Computed values

At the PBE0@PBE level, Sn2SSe3 [P-3m1, #164] (+1.5% biaxial strain parallel to (0001)) shows a theoretical E_gap of 1.66 eV.

At the DFT-PBE level, Li2AgAl3O6 [C2/m, #12] ((001) biaxial strain, ε∥ = -2.4%, ε⊥ = 0) shows a theoretical E_gap of 2.61 eV.

At the DFT-PBE level, MgCdSn2O6 [Cm, #8] (-3% [100] uniaxial strain, lateral dimensions fixed) shows a theoretical E_gap of 1.36 eV.

According to DFT-PBEsol, beta-Cu2HgI4 [I-42m, #121] ((100) biaxial strain, ε∥ = +2.4%, ε⊥ = 0) has a theoretical E_gap of 0.59 eV. As measured, Cu2HgI4 (I-42m) has a band gap of 1.96 eV (film, optical measurement).

At the HSE06@PBE level, MgGeO3 [R32, #155] (-1.6% biaxial strain parallel to (11-20)) shows a theoretical E_gap of 5.07 eV. In the lab, unstrained MgGeO3 (Pbca) shows an optical gap of 5.68 eV (polycrystal, 295 K, diffuse reflectance).

At the DFT-PBEsol level, PtS [P42/mmc] (+1.5% biaxial strain in the (100) plane) shows a theoretical E_gap of 0.22 eV. In the lab, unstrained PtS (tetragonal, B17, P42/mmc) shows an optical gap of 0.8 eV (polycrystal).

At the r2SCAN+D3(BJ) level, ScB5N6 [P-6m2, #187] (same cell size and shape as AlB5N6) shows a theoretical E_gap of 0.00 eV.

According to DFT-PBE, Na4AuTl3 [P-4m2] has a theoretical E_gap of 0.00 eV.

According to hybrid DFT (HSE06), WMo3O12 [Pm, #6] (ε_[100] = +2%, uniaxial) has a theoretical E_gap of 3.02 eV.

At the DFT-PBEsol level, TlAlSSe [R3m] shows a theoretical E_gap of 0.00 eV.

At the DFT (LDA) level, diamond cubic Si [Fd-3m, #227] shows a theoretical E_gap of 0.52 eV. Measurements on Si (Fd-3m) find a band gap of 1.12 eV (diamond cubic, 300 K, absorptance spectroscopy with Tauc analysis).

At the hybrid DFT (HSE06) level, a two-dimensional structure of ZrTiSn2S8 (-1.5% equibiaxial in-plane strain) shows a theoretical E_gap of 0.90 eV.

At the rev-vdW-DF2 level, BaSrTi2O6 [Amm2, #38] (ε_[010] = -1.5%, uniaxial) shows a theoretical E_gap of 1.81 eV. In the lab, Ba0.5Sr0.5TiO3 (alloy, Pm-3m) shows an optical gap of 3.05 eV (film, spin-coated at 5500 rpm on Si, annealed at 850 C, Tauc plot from reflectance).

At the DFT (LDA) level, CuAu-I ordered InGaAs2 [P-4m2, #115] ((001) biaxial strain, ε∥ = +1.6%, ε⊥ = 0) shows a theoretical E_gap of 0.00 eV. In experiments on unstrained Ga0.5In0.5As (alloy, F-43m), the band gap is 0.75 eV.

At the HSE06+D3(BJ) level, LaTiAl2O6 [I-42m, #121] (at 1.5 GPa) shows a theoretical E_gap of 2.41 eV.

At the r2SCAN+D3(BJ) level, MgSnO2 [P4mm, #99] shows a theoretical E_gap of 1.86 eV.

According to DFT (LDA), SnSi3O8 [C2/m, #12] (ε_[010] = -2%, uniaxial) has a theoretical E_gap of 3.27 eV.

At the HSE06@PBE level, Mo4S5Se3 [P3m1, #156] shows a theoretical E_gap of 1.02 eV.

At the HSE06@PBE level, CdHgPCl [Pmm2, #25] (-2.4% biaxial strain parallel to (010)) shows a theoretical E_gap of 1.48 eV.

At the DFT-PBE level, Al2O3 [Cmc2_1, #36] shows a theoretical E_gap of 4.31 eV. In experiments on Al2O3 (R-3c), the band gap is 9.0 eV.

According to DFT (r2SCAN), defect chalcopyrite CdAl2S4 ((110) biaxial strain, ε∥ = +2.4%, ε⊥ = 0) has a theoretical E_gap of 3.12 eV. Experiment gives unstrained CdAl2S4 (tetragonal, I-4) a band gap of 4.2 eV (approximate).

At the DFT-PBEsol level, Ga6SbBi5 [Cm, #8] (ε_[010] = -4.5%, uniaxial) shows a theoretical E_gap of 0.00 eV.

At the HSE03 level, Al2NP [R3m, #160] (+2% biaxial strain parallel to (0001)) shows a theoretical E_gap of 0.20 eV.

According to DFT-PBEsol, dolomite-type BaB2TiO6 [R-3, #148] (ε_[0001] = +3%, uniaxial) has a theoretical E_gap of 2.67 eV.